* elpasolite Cs2NaLuCl6: PET-MAD-S 1.6+D3(BJ) (machine-learned potential) formation enthalpy -2.53 eV/atom; vs measured: formation enthalpy = -2390 kJ/mol (ideal cryolite (elpasolite), cubic, single crystal, 298 K, solution calorimetry with thermochemical cycle)
* BeMg3O4 in I-42m: HSE06+BSE binding energy of the lowest zero-momentum exciton 0.685 eV, energy of the first bright exciton 4.949 eV, n_BSE(589 nm) 1.782
* ordered LiMg0.5Cd0.5Sb in P-4m2: LAK V/N 25.8 Å³ per atom
* Cs2IrClBr5 in I4mm: PBEsol K0 12 GPa
* Nb4V2CN in P-3m1: r2SCAN V/N 14.3 Å³ per atom
* YSeO in Cmce: LDA (remark: doubtful: it includes the strain energy of another functional's geometry) formation enthalpy -2.80 eV/atom
* B3PAsSb in Cm, -1.6% strain applied along the [100] axis: PBEsol strain-induced change in total energy 3.660 meV per atom, axial stress under uniaxial loading (tensile positive) -5.152 GPa
* aluminum nitride (AlN) in F-43m, +1.5% strain applied along the [001] axis: GW (G0W0 from HSE06) calculated energy gap 5.28 eV; vs measured: unstrained AlN (zincblende, F-43m): band gap = 5.34 eV
* Mn5Al2 in R-3m: r2SCAN (remark: doubtful) V/N 13.5 Å³ per atom
* magnesium telluride (MgTe) in R3m, (0001) biaxial strain, ε∥ = +1%, ε⊥ = 0: mBEEF strain-induced change in total energy 1.843 meV per atom, ⟨σ∥⟩ (tension positive) 0.869 GPa
* MgTiAg4 in Cmmm: r2SCAN density of states within about 0.2 eV of the Fermi energy 0.443 states/eV per atom
* La4Y2SnSiC2 in I4/mmm: LAK V/N 27.1 Å³ per atom
* CsCuF5 in Immm: vdW-DF formation enthalpy -1.99 eV/atom
* CuIn2AsSe2 in I-4m2, (001)-plane biaxial strain: -3%: MACE-MPA-0 (machine-learned potential) (remark: without LO-TO splitting) highest phonon wavenumber at q = 0 (without LO–TO splitting) 223 cm-1
* SeOF2 in Pca21: r²SCAN+D3(BJ) lattice parameter b 7.453 angstrom, length of lattice vector c 6.122 angstrom, ρ_calc 3.496 g/cm3, mean nearest-neighbor separation 1.679 angstrom; vs measured: a = 5.65, b = 7.46, c = 6.24 Å (diffraction, on the paper's own axes)
* ordered Ba0.75Sr0.25C2 in C2: PET-OMat-S (machine-learned potential) Voigt–Reuss–Hill shear modulus 10.27 GPa, E_VRH 28.39 GPa, highest zone-center phonon frequency of the computed cell 1859 cm-1, enthalpy of mixing ΔH_mix from the C2/c end members BaC2 and SrC2 4.414 meV per atom, VRH Poisson's ratio 0.382, speed of sound (longitudinal, polycrystalline) 3.848 km/s
* NiSe6Br2 in P-1: MS1 (remark: doubtful: it includes the strain energy of another functional's geometry) formation enthalpy -0.13 eV/atom
* SrRu2S4O2 in C2, (001)-plane biaxial strain: +1%: PBEsol (remark: without LO-TO splitting) highest phonon wavenumber at q = 0 (without LO–TO splitting) 550 cm-1
* Cd2HgSeTe2 in Cm: r2SCAN V/N 33.1 Å³ per atom
* Cs2MoOCl5 in I4mm: LDA calculated energy gap 0.48 eV
* NiSn in P63/mmc: MACE-MPA-0 (machine-learned potential) V/N 17.7 Å³ per atom; vs measured: volume = 18.18 Å³/atom (diffraction)
* CdTaN2 in I4_1/amd: PBEsol (remark: without LO-TO splitting) highest phonon wavenumber at q = 0 (without LO–TO splitting) 527 cm-1
* mercury(II) molybdate (HgMoO4) in C2/c, under uniaxial strain of +2.4% in the [100] direction, other dimensions fixed: HSE06 calculated energy gap 3.43 eV
* aluminum sulfide (Al2S3) in Imm2, in the Al2Se3 lattice: HSE06 calculated minimum direct band gap 3.256 eV; vs measured: unstrained Al2S3 (P61): band gap = 4.1 eV